Simulation summary

We ran DFT-PBEsol on a monoclinic ordered Hf₀.₅Zr₀.₅O₂(010) slab (P2₁/m) (7.2 Å film) and found that its calculated smallest direct gap is 3.571 eV.
We ran DFT-PBEsol on orthorhombic Pt₃Si₂ (Cmcm) and found that its atomic volume is 14.9 Å^3/atom.
We ran DFT-PBEsol on a cubic Co₂FeAl(110) slab (Fm3̄m) (6.0 Å film) and found that its work function φ is 4.88 eV.
When V_N× (site 2 of 8) in monoclinic GeSi₂N₄ (Pm) (28-atom cell) is calculated with DFT-PBE, the mean outward relaxation of the nearest neighbours around the defect is -0.086 Å and the maximum host-atom displacement Δr_max is 0.388 Å.
We ran HSE06@PBE on monoclinic SnSSe (C2/m) and found that its calculated band gap E_g is 1.36 eV. As measured, SnSSe (alloy, P-3m1) has a band gap of 1.59 eV (nanostructure, diffuse reflectance).
We ran AM05 on a trigonal CdHg₂S₃(112̄0) slab (P3m1) (8.5 Å film) (remark: doubtful: it includes the strain energy of another functional's geometry) and found that its surface energy is 0.21 J/m^2.
We ran PET-OMat-S (machine-learned potential) on tetragonal lithium manganese arsenate (I4̄) and found that its atomic volume is 14.2 Å^3/atom.
We ran DFT-PBEsol on Cs2Tl2BrCl5 (I4mm) and found that its formation enthalpy is -1.34 eV atom⁻¹.
When monoclinic SnGeS₃Se (C2/m) is calculated with DFT-PBE, the E_mix (ref. Sn₂S₃Se and Ge₂S₃Se, both R3̄m) is 9.083 meV per atom.
When monoclinic ordered WSe₁.₇₅Te₀.₂₅ (Pm) is calculated with MACE-MPA-0+D3(BJ) (machine-learned potential), the bulk modulus is 67 GPa.
When an atomically thin sheet of γ-gallium selenide (2 layers) is calculated with PBE+D3(BJ), the calculated smallest direct gap is 1.542 eV. Experimentally, GaSe (R3m) has a band gap of 2.3 eV (film, doped, 3 layers, 77 K, Scanning tunnelling spectroscopy).
We ran rev-vdW-DF2 on hexagonal Nb₂MoCN₂ (P6̄m2) (remark: doubtful: it includes the strain energy of another functional's geometry) and found that its formation enthalpy is -0.76 eV atom⁻¹.
We ran DFT-PBEsol on MgCd2ZnTe2S2 (P1) and found that its calculated band gap E_g is 1.20 eV.
We ran DFT-PBEsol on the (110) surface of RuCoAl2 (P4/mmm) (6.2 Å film) and found that its work function φ is 4.90 eV.
When an orthorhombic InGa₂Sb₃(010) slab (Imm2) (20.2 Å film) is calculated with DFT-HSE06, the IP is 4.83 eV.
We ran DFT-PBEsol on a trigonal ScGaAlN₃(112̄0) slab (P3m1) (6.1 Å film) and found that its IP is 4.44 eV.
When ZrTiSe4 (P2/m) is calculated with DFT-r2SCAN (remark: doubtful: it includes the strain energy of another functional's geometry), the formation enthalpy is -1.40 eV atom⁻¹.
When a monoclinic ordered Hf₀.₅Zr₀.₅Se₂(010) slab (P2₁/m) (7.9 Å film) is calculated with PET-MAD-S 1.6+D3(BJ) (machine-learned potential), the surface energy is 0.97 J/m^2.
When a cubic Li₂AuGa(110) slab (F4̄3m) (4.4 Å film) is calculated with WC, the work function φ is 3.05 eV.
When a tetragonal GaBP₂(100) slab (P4̄m2) (5.3 Å film) is calculated with DFT-PBE, the work function φ is 5.23 eV.
We ran DFT-PBEsol on Co_Ga in tetragonal Ag₂GaAlS₄ (I4̄) (1 in 5) (remark: doubtful: the moment doesn't fit the electron count, so bands are partly filled on this k-mesh) and found that its total magnetic moment per cell is 3.767 μB and its maximum site-projected spin moment is 2.182 μB.
When a FeB-type titanium monosilicide(001) slab (5.0 Å film) is calculated with DFT-PBE, the work function φ is 4.31 eV.
We ran DFT-r2SCAN on rhombohedral ordered Ga₀.₅Al₀.₅N (R3m) and found that its calculated smallest direct gap is 3.214 eV.
When trigonal BaAuInAs₂ (P3m1) is calculated with DFT-PBEsol, the calculated E_LUMO − E_HOMO is 0.000 eV.
We ran DFT-r2SCAN on a neutral O vacancy (site 2 of 6) in Hf3Zr3N4O6 (Cm) (32-atom cell, from the pure elements) (remark: doubtful) and found that its E_form is 6.87 eV.
When a tetragonal ordered Mg₀.₅Zn₀.₅O(110) slab (P4/mmm) (8.5 Å film) is calculated with PBE+D3 (remark: doubtful: it includes the strain energy of another functional's geometry), the surface energy is 1.17 J/m^2.
We ran revPBE+D3(BJ) on an α-quartz silica(0001) slab (P3₂21) (9.1 Å film) (remark: doubtful: it includes the strain energy of another functional's geometry) and found that its surface energy is 2.43 J/m^2. When SiO2 (quartz, P3121) is measured, the mean surface energy is 0.78 J/m² (powder).
When rhombohedral barium titanate is calculated with PET-OMAD-S (machine-learned potential), the atomic volume is 12.8 Å^3/atom. Measurements on it find a volume of 12.83 Å³/atom (diffraction).
When monoclinic HfZrGe₄Si₂O₁₆ (C2/m) is calculated with DFT-PBEsol, the mean nearest-neighbour (NN) distance of hafnium for a coordination number of 6 is 2.040 Å and the mean nearest-neighbour (NN) distance of zirconium for a coordination number of 6 is 2.056 Å.
When a neutral Ta vacancy (site 3 of 3) in Ta3VO10 (Amm2) (28-atom cell) is calculated with LAK, the calculated E_LUMO − E_HOMO is 0.000 eV.
We ran PBE0@PBE on the (010) surface of LiSrSb (Pnma) (9.5 Å film) and found that its IP is 3.77 eV.
We ran DFT-r2SCAN on a copper(111) slab (12.3 Å film) (remark: doubtful: it includes the strain energy of another functional's geometry) and found that its surface energy is 1.49 J/m^2. Measurements on Cu (Fm-3m) find a mean surface energy of 1.725 J/m² (crystal-vapour).